Simulation summary

Within rev-vdW-DF2, TaWMo₂S₈ (space group Cm) is found to have an atomic volume of 18.2 A^3/atom.

CoNi₂CuSn₄ (space group P3m1) was studied in r2SCAN, where its atomic volume equals 17.3 A^3/atom.

Within HSE06, Sr₆LiMgIn₄ (space group C2/m) is found to have an atomic volume of 34.7 A^3/atom.

Within MACE-MPA-0+D3(BJ) (machine-learned potential), SnTeS₄ (space group P2/m) is found to have an atomic volume of 23.6 A^3/atom.

AsCl₅ (space group P6₃/mmc) was studied in LDA, where its atomic volume equals 25.0 A^3/atom.

TiCu₂Al (space group P6₃/mmc) (-0.75% (0001) biaxial strain) was studied in r2SCAN, where its atomic volume equals 13.7 A^3/atom. In experiments on unstrained TiCu2Al (Fm-3m), the volume is 13.66 Å³/atom (diffraction).

Within PET-OMAD-S (machine-learned potential), GePb₈C₃ (space group P3m1) is found to have an atomic volume of 25.2 A^3/atom.

TiVSn₂S₈ (space group P2/m) was studied in r²SCAN+D3(BJ), where its atomic volume equals 20.8 A^3/atom.